DFT results

Task: estimate the r2SCAN result for CuFeGa (P4/nmm).
Answer: largest atomic moment 2.55 μB, magnetisation 0.75 T, size of the spin polarisation at Fermi level 16 % and lead of parallel spins over the best other order 9 meV per magnetic atom

Q: What does r2SCAN give for Sm₅Tl₄ (I4/mmm) (remark: 4f moments left out; the magnetic order is undecided)?
A: The largest atomic moment is 0.33 μB, the magnetisation is 0.10 T, the size of the spin polarisation at Fermi level is 39 % and the lead of parallel spins over the best other order is 3 meV per magnetic atom.

Task: estimate the r2SCAN result for HfMnB3 (Cmcm).
Answer: largest atomic moment 2.50 μB, magnetisation 0.00 T, size of the spin polarisation at Fermi level 0.00 % and lead of parallel spins over the best other order -24.3 meV per magnetic atom

Q: What does r2SCAN give for SrCoGe2O6 (C2/c)?
A: The largest atomic moment is 2.59 μB, the magnetisation is 0.00 T and the lead of parallel spins over the best other order is -5 meV per magnetic atom.

Q: What does r2SCAN give for Ba2NiRh (R3m) (remark: the magnetic order is undecided)?
A: The largest atomic moment is 0.08 μB, the magnetisation is 0.05 T and the size of the spin polarisation at Fermi level is 42 %.

Q: What does r2SCAN give for Ca2FeReO6 (P21/c)?
A: The largest atomic moment is 3.73 μB, the magnetisation is 0.31 T, the size of the spin polarisation at Fermi level is 100 % and the lead of parallel spins over the best other order is 82 meV per magnetic atom.
In the lab, it shows an ordered moment of 4.2 μB (monoclinic double perovskite, low-temperature phase 2, for Fe, 2 K, neutron powder diffraction) and a saturation moment per atom of 0.22 μB (double perovskite, 4.2 K, at 5 T).

Task: estimate the r2SCAN result for TlNi2Se2 (I4/mmm).
Answer: largest atomic moment 0.78 μB, magnetisation 0.00 T, size of the spin polarisation at Fermi level 0.00 % and lead of parallel spins over the best other order -9 meV per magnetic atom

Task: estimate the r²SCAN+rVV10 result for Ag₁₂In₁₁RuSe₃₆Zn₁₂ (Cm).
Answer: largest atomic moment 0.54 μB, magnetisation 0.00 T and lead of parallel spins over the best other order -2 meV per magnetic atom